Simulation summary

Task: estimate the DFT-r2SCAN result for InAlO3 (space group P63/mmc).
Answer: ε<sub>∞</sub> (r2SCAN) 3.61

Q: What does DFT-r2SCAN give for trigonal CoCu<sub>8</sub> (space group P-3m1)?
A: The shear modulus G is 60 GPa and the E is 161 GPa.

Q: What does DFT-r2SCAN give for tetragonal Zn<sub>2</sub>AsI (space group I-42d)?
A: The formation energy is -0.4 eV atom⁻¹.

Task: estimate the r2SCAN+rVV10 result for NaCl-type YBi.
Answer: shear modulus G 37 GPa and E 92 GPa

Task: estimate the DFT-r2SCAN result for cubic Co<sub>2</sub>ZnGe (space group Fm-3m).
Answer: bulk modulus B 187 GPa

Q: What does r2SCAN+rVV10 give for CdIn2GeN4 (space group I-42m)?
A: The calculated smallest direct gap is 0.44 eV.

Q: What does G0W0 from HSE06 give for HgBeTe2 (space group I-42d)?
A: The minimum direct energy gap E<sub>g</sub> from HSE06-based G₀W₀ is 2.22 eV and the minimum direct gap minus fundamental gap (G0W0 on HSE06) is 0.00 eV.

Q: What does DFT-r2SCAN give for hexagonal YCo<sub>3</sub>GeB (space group P6/mmm) (remark: the magnetic order is undecided)?
A: The largest site-resolved magnetic moment is 0.25 μB, the magnetisation μ<sub>0M</sub> is 0.00 T, the absolute spin polarisation at the Fermi level is 0.00 % and the lowest energy among non-FM spin configurations, referenced to FM is -2 meV per magnetic atom.

Task: estimate the DFT-r2SCAN result for orthorhombic BiScO<sub>4</sub> (space group Cmmm).
Answer: density 6.83 g/cc, energy above the lowest-energy combination of other phases 22 meV per atom and cohesive energy E<sub>c</sub> 5.08 eV atom⁻¹

Task: estimate the DFT-PBEsol result for cubic CoIn<sub>2</sub> (space group Fm-3m).
Answer: formation energy 0.1 eV atom⁻¹

Q: What does DFT-HSE06 give for rhombohedral NaBO<sub>2</sub> (space group R-3c)?
A: The calculated band gap is 6.1 eV.

Q: What does DFT (LDA) give for hexagonal LaNiSb (space group P6<sub>3</sub>/mmc)?
A: The atomic volume is 22 Å3/atom.

Task: estimate the DFT-PBEsol result for TiV5 (space group P-1).
Answer: density 6.21 g/cc, energy above the lowest-energy combination of other phases 35 meV per atom and Fermi-level density of states 1.30 per eV per atom

Q: What does r2SCANh give for Bi3SbO7 (space group P-1)?
A: The atomic volume is 15 Å3/atom.
As measured, it has a volume of 14.88 Å³/atom (diffraction).

Q: What does AFQMC on the volume (with the RPA's size correction) give for tetragonal Ag<sub>2</sub>MgGeO<sub>4</sub> (space group I-4)?
A: The AFQMC bulk modulus is 99.3 GPa, the V<sub>AFQMC</sub> is 13.76 Å3/atom and the auxiliary-field quantum Monte Carlo correction to the volume is 0.2 %.

Q: What does diffusion Monte Carlo on cohesion (with LDA's fixed nodes) give for MgCN2 (space group R-3m)?
A: The DMC atomization energy per atom is 5.44 eV atom⁻¹.

Q: What does r2SCAN+rVV10 give for triclinic Lu<sub>2</sub>Cu(SO<sub>4</sub>)<sub>2</sub>(TeO<sub>3</sub>)<sub>2</sub> (space group P-1)?
A: The atomic volume is 14 Å3/atom.
In the lab, Lu2Cu(SO4)2(TeO3)2 (P-1) shows a volume of 13.99 Å³/atom (298 K, diffraction).

Task: estimate the DFT-r2SCAN result for tetragonal La<sub>2</sub>FeGa<sub>10</sub> (space group I4/mmm).
Answer: magnetic moment per atom 0.0 μB per atom

Q: What does DFT-r2SCAN give for La3Ag4Sn4 (space group Immm) (no spin)?
A: The shear modulus G is 41.8 GPa and the E is 105 GPa.

Q: What does DFT-r2SCAN give for Ti2Ta3B6 (space group Amm2)?
A: The magnetic moment per atom is 0.0 μB per atom.

Task: estimate the DFT-HSE06 result for pseudobrookite CoTi<sub>2</sub>O<sub>5</sub>.
Answer: calculated smallest direct gap 3.27 eV, density 4.29 g/cc and energy above the lowest-energy combination of other phases -12 meV per atom

Task: estimate the DFT-r2SCAN result for cubic Co<sub>6</sub>Sn<sub>2</sub>B (space group Fm-3m).
Answer: magnetic moment per atom 0.0 μB per atom

Task: estimate the DFT-r2SCAN result for tetragonal Pr<sub>3</sub>Ta<sub>2</sub>N<sub>6</sub> (space group I4/mmm).
Answer: bulk modulus B 178 GPa

Q: What does DFT-r2SCAN give for RbSrI3 (space group Cmcm)?
A: The formation energy is -1.9 eV atom⁻¹.

Q: What does DFT-r2SCAN give for orthorhombic MoFeP (space group Pnma) (remark: the crystal is unstable)?
A: The exothermicity of reaction with solid S is 1.36 eV per S atom.

Task: estimate the diffusion Monte Carlo on cohesion (with LDA's fixed nodes, against r2SCAN+rVV10) result for B3 MgTe.
Answer: ΔE<sub>coh</sub> (DMC − DFT) -0.10 eV atom⁻¹

Task: estimate the DFT-r2SCAN result for tetragonal Sr<sub>2</sub>H<sub>2</sub>ICl (space group P4mm).
Answer: atomic volume 23 Å3/atom

Task: estimate the DFT-HSE06 result for orthorhombic SrH<sub>2</sub>Cl<sub>4</sub> (space group Fdd2).
Answer: calculated smallest direct gap 7.01 eV

Task: estimate the DFT (LDA) result for monoclinic Y<sub>2</sub>Ir<sub>2</sub>Ge (space group C2/c).
Answer: dimensionless spin-fluctuation-mediated repulsion μₛ 0.12

Q: What does r2SCAN+rVV10 give for a (110)-oriented surface of half-Heusler LiMgSb (space group F-43m)?
A: The surface formation energy is 0.7 J/m2.

Task: estimate the r2SCAN+rVV10 result for orthorhombic Ca<sub>2</sub>SnSe<sub>4</sub> (space group Cmmm).
Answer: calculated band gap 0.7 eV

Task: estimate the DFT-HSE06 result for (BrOF2)(PF6) (space group Pna21).
Answer: calculated smallest direct gap 5.78 eV